Crystal  Space group  System  Theory  Remark  Result  experiment
LaAg8Cu4  C2/m  Pt substituting for Ag (14-fold site), 1 in 16  r2SCAN  -  lattice constant a 10.52 Å; lattice constant b 9.185 Å; lattice constant c 5.210 Å; mean distance from the doped site to its 14 nearest neighbours 2.963 Å; change in volume per atom -0.572 %  -
Cu3Ni2Co2  R-3m  Pt_Ni defect, 25% Pt-doped  PBEsol  -  lattice constant a 2.523 Å; lattice constant c 42.95 Å; mean distance from the doped site to its 12 nearest neighbours 2.585 Å; change in volume per atom 4.679 %  -
ZnCd7S2Se6  Pm  Te_S defect (next to 3 Cd and 1 Zn), sublattice concentration 1/4  r2SCAN  -  lattice constant a 7.424 Å; lattice constant b 4.272 Å; lattice constant c 14.20 Å; mean distance from the doped site to its 4 nearest neighbours 2.730 Å; change in volume per atom 2.249 %  -
CoWZrSi2  I-4m2  -  r2SCAN  -  lattice constant a 3.742 Å; lattice constant c 10.88 Å  -
Na3InP2O8  C2/m  Sn substituting for P, 1 in 8  HSE06  -  lattice constant a 8.815 Å; lattice constant b 5.564 Å; lattice constant c 7.053 Å; mean distance from the doped site to its 4 nearest neighbours 1.927 Å; change in volume per atom 3.193 %  -
Al3In3P4Sb2  P1  -  r2SCAN  -  lattice constant a 4.158 Å; lattice constant b 6.850 Å; lattice constant c 11.04 Å  -
Fe7Co  P-6m2  Mn substituting for Fe (site 2 of 4), 14.3% Mn  r2SCAN  -  lattice constant a 2.437 Å; lattice constant c 15.45 Å; mean distance from the doped site to its 12 nearest neighbours 2.417 Å; change in volume per atom 0.629 %  -
LaGa  C2/c  Sn substituting for Ga, 1 in 14  r2SCAN  -  lattice constant a 4.615 Å; lattice constant b 11.56 Å; lattice constant c 4.260 Å; mean distance from the doped site to its 2 nearest neighbours 2.771 Å; change in volume per atom 1.243 %  -
Ru5VTa2  Pbam  Ti_V defect, sublattice concentration 1/4  r2SCAN  -  lattice constant a 5.353 Å; lattice constant b 10.35 Å; lattice constant c 4.232 Å; mean distance from the doped site to its 8 nearest neighbours 2.598 Å; change in volume per atom 0.362 %  -
SrMg2Ag9  C2/m  Cd substituting for Ag (site 1 of 3), 1 in 27  r2SCAN  -  lattice constant a 9.709 Å; lattice constant b 5.603 Å; lattice constant c 9.571 Å; mean distance from the doped site to its 6 nearest neighbours 2.737 Å; change in volume per atom 0.430 %  -
ZrHfGe2  Pmc2_1  As_Ge defect (next to 2 Ge, 4 Hf and 3 Zr), sublattice concentration 1/16  r2SCAN  -  lattice constant a 3.940 Å; lattice constant b 5.362 Å; lattice constant c 7.015 Å; mean distance from the doped site to its 9 nearest neighbours 2.798 Å; change in volume per atom 0.273 %  -
Co3La3Sb  P6_3/m  Ge_Sb defect, sublattice concentration 1/4  r2SCAN  doubtful: the cells may differ in a second way, such as a distortion that only some of them made, so their differences needn't come from the stated change  lattice constant a 9.589 Å; lattice constant c 4.321 Å  -
CsCl-type RuV  -  Ge_V defect, 25% Ge-doped  r2SCAN  doubtful: the cells may be in different spin or electronic states, so their differences needn't come from the stated change  lattice constant a 2.995 Å; mean distance from the doped site to its 8 nearest neighbours 2.594 Å; change in volume per atom 0.855 %  -
WNb4Ge3  C2/c  -  r2SCAN  -  lattice constant a 11.32 Å; lattice constant b 10.10 Å; lattice constant c 5.119 Å  -
Zr2Ru3PdSi3  Amm2  -  r2SCAN  -  lattice constant a 3.762 Å; lattice constant b 10.89 Å; lattice constant c 6.668 Å  -
Zn2PBr  I-42d  Sb_P defect, sublattice concentration 1/10  r2SCAN  -  lattice constant a 5.739 Å; lattice constant c 11.62 Å; mean distance from the doped site to its 4 nearest neighbours 2.516 Å; change in volume per atom 2.099 %  -
LaZnSi  P63/mmc  Li substituting for Zn, 1 in 12  r2SCAN  -  lattice constant a 4.232 Å; lattice constant c 17.53 Å; mean distance from the doped site to its 3 nearest neighbours 2.483 Å; change in volume per atom 0.240 %  -
Al4Ag3AuSr2  P-4m2  -  r2SCAN  -  lattice constant a 4.477 Å; lattice constant c 10.88 Å  -
PtHfSi  Pnma  -  r2SCAN  -  lattice constant a 6.564 Å; lattice constant b 3.887 Å; lattice constant c 7.525 Å; density 13.89 g/cm³; mean distance to the nearest neighbour 2.557 Å; mean distance from Hf to its 15 nearest neighbours 3.035 Å  a = 6.55, b = 3.881, c = 7.505 Å (quoted from experiment, on the paper's own axes)
In3AuPd5  P6_3/mcm  Li_Pd defect (14-fold site), sublattice concentration 1/20  r2SCAN  -  lattice constant a 7.921 Å; lattice constant c 5.621 Å; mean distance from the doped site to its 14 nearest neighbours 2.955 Å; change in volume per atom -0.169 %  -
Cr4MnMgSe8  I-4m2  -  r2SCAN  -  lattice constant a 7.558 Å; lattice constant c 10.69 Å  -
Pt2Mo3W3  P4mm  Mn_W defect (next to 2 Mo, 4 Pt and 6 W), sublattice concentration 1/12  r2SCAN  -  lattice constant a 3.954 Å; lattice constant c 7.889 Å; mean distance from the doped site to its 12 nearest neighbours 2.782 Å; change in volume per atom -0.457 %  -
La3As2S  P-3m1  -  r2SCAN  -  lattice constant a 4.323 Å; lattice constant c 10.52 Å; density 5.840 g/cm³; mean distance to the nearest neighbour 3.038 Å; shortest distance between two atoms 3.026 Å  -
Cd3SeTe2  Cm  As substituting for Te (site 3 of 4), 1 in 12  r2SCAN  -  lattice constant a 14.97 Å; lattice constant b 4.518 Å; lattice constant c 12.75 Å; mean distance from the doped site to its 4 nearest neighbours 2.589 Å; change in volume per atom -1.327 %  -
Cu2MgGeS3Se  Cm  -  HSE06  -  lattice constant a 7.809 Å; lattice constant b 7.782 Å; lattice constant c 6.578 Å; density 4.098 g/cm³; mean distance to the nearest neighbour 2.298 Å; mean distance from Ge to its 4 nearest neighbours 2.268 Å  -
MgBa2S2Br2  Fmmm  -  HSE06  -  lattice constant a 4.963 Å; lattice constant c 16.66 Å; density 4.231 g/cm³; mean distance to the nearest neighbour 2.826 Å; mean distance from Ba to its 14 nearest neighbours 3.625 Å  -
Au9Ti  C2/m  Cd_Au defect (site 2 of 5), sublattice concentration 1/27  r2SCAN  -  lattice constant a 9.134 Å; lattice constant b 4.053 Å; lattice constant c 9.388 Å; mean distance from the doped site to its 12 nearest neighbours 2.927 Å; change in volume per atom 0.347 %  -
GeS  Amm2  -  r2SCAN+rVV10  -  lattice constant a 3.581 Å; lattice constant b 8.820 Å; lattice constant c 8.073 Å; density 4.091 g/cm³; mean distance to the nearest neighbour 2.396 Å; mean distance from S to its 3 nearest neighbours 2.469 Å  GeS (amorphous): density = 3.31 g/cm³ (red-brown form, specific gravity)
NbTiCN  I4_1md  -  r2SCAN  -  lattice constant a 4.363 Å; lattice constant c 8.778 Å; density 6.630 g/cm³; mean distance to the nearest neighbour 2.133 Å; shortest distance between two atoms 2.087 Å  -
FeSr3N3  P6_3/m  Y_Sr defect, sublattice concentration 1/12  r2SCAN  -  lattice constant a 7.555 Å; lattice constant c 5.256 Å; mean distance from the doped site to its 5 nearest neighbours 2.488 Å; change in volume per atom -1.705 %  -
baddeleyite-type TaNO  -  -  r2SCAN  -  lattice constant a 4.980 Å; lattice constant b 5.042 Å; lattice constant c 5.196 Å  a = 4.967, b = 5.035, c = 5.183 Å (baddeleyite (monoclinic), 300 K, powder XRD, on the paper's own axes)
LaSr2Te3  -  (11-20)-oriented film, approximately 9 Å thick, {110} in cubic notation  PBEsol  -  lattice constant a 7.932 Å; lattice constant b 11.41 Å; mean distance to the nearest neighbour 3.170 Å; height between the outermost atoms 7.268 Å  -